DFT results

Mo2 S3 Se3 Ti1 (R3, #146), at the lattice parameters of Zr2TiS3Se3 / MS-B86bl / max. atomic spin moment ms 1.744 Bohr magnetons
Na1 Se1 Te1 Y1 (I2_12_12_1, #24), (001)-plane biaxial strain: +0.8% / GGA-PBEsol / elastic strain energy 0.931 meV atom⁻¹ / average in-plane stress (tensile positive) 0.597 GPa
Ba2 Ca1 Sr1 Te4 (Cmmm, #65) / PBEsol+D3(BJ)-ATM / longitudinal sound velocity vl (polycrystalline) 3.584 km s⁻¹ / transverse sound velocity vt of the polycrystalline aggregate 2.029 km s⁻¹ / Debye temperature ΘD from the average sound velocity 202.5 K
C3 Ge1 Si4 (P-43m, #215), (001)-plane biaxial strain: +0.5% / BEEF-vdW / electronic DOS in a window of about ±0.2 eV centered on the Fermi energy 0.137 states/eV per atom / elastic strain energy 0.548 meV atom⁻¹ / average in-plane stress (tensile positive) 1.441 GPa
Ge2 I6 Mn1 (C2/m, #12), at the lattice parameters of MgGe2I6 / HSE / theoretical band gap Eg 2.94 eV
Ag2ZnPbTe4 (I-42m), at 3 GPa / PET-OMat-S (machine-learned potential) (remark: without LO-TO splitting) / ω_max(Γ) 194 cm^-1
Cd1 Hg1 Mg1 Te3 (P-4m2, #115) / HSE / theoretical smallest direct gap 1.377 eV
Al1 Ga1 Ge2 Sr1 (I-4m2, #119) / GGA-PBEsol / mass density 5.090 g/cm³ / ⟨dNN⟩ 2.762 Å / length of lattice vector a 4.225 Å / c 12.04 Å / ⟨d⟩ from the Al site to its 8 NNs 2.804 Å
Na4H2O2BrCl (Pm) / GGA-PBEsol / volume 15.8 A^3/atom
Mg1 O2 Zn1 (P-3m1, #164), +1% strain applied along the [0001] axis / WC / theoretical band gap Eg 1.87 eV [experiment: Mg1 O2 Zn1 (alloy, P63mc): band gap = 4.5 eV (film)]
BaPdAgCd (R3m) / WC / electronic DOS in a window of about ±0.2 eV centered on the Fermi energy 0.456 states/eV per atom / mean magnitude of the group velocity on the Fermi surface 5.962 10⁵ m/s
Bi1 Na1 Te2 Zr2 (R-3m, #166) / PET-OMAD-S (machine-learned potential) (remark: without LO-TO splitting) / ω_max(Γ) 210 cm^-1